DFT results

Mg2CaSe3 (#164) was studied in RS-DDH, where its theoretical min. direct gap equals 3.543 eV.
AlCu6Mo (#123) was studied in rev-vdW-DF2, where its density of electronic states g(E) within roughly 0.2 eV on either side of the Fermi level equals 0.365 states/eV per atom.
Al2GaBN4 (#82) (-1% equibiaxial strain in (001)) was studied in DFT-PBEsol, where its strain perpendicular to the (001) plane equals 1.020 %.
Within GW (G0W0@r2SCAN), Al3Sc4N7 (#160) is found to have a theoretical min. direct gap of 2.506 eV.
WZn2CaAs4 (#121) was studied in rev-vdW-DF2, where its theoretical band gap E_g equals 0.0 eV.
Within DFT-PBEsol, 9R-barium metasilicate (remark: without LO-TO splitting) is found to have a top zone-centre optical mode of 793 cm-1.
AlPt (#129) was studied in PET-OMAD-S (machine-learned potential), where its ΔE_f equals -0.9 eV/atom. As measured, AlPt (P213) has a formation enthalpy of -199.9 kJ/mol, or -1.036 eV/atom (quoted from the de Boer and Pretorius compilations).
AlAuPdZr (#44) was studied in PET-OMAD-S (machine-learned potential), where its highest zone-center phonon frequency of the computed cell equals 246.2 cm-1.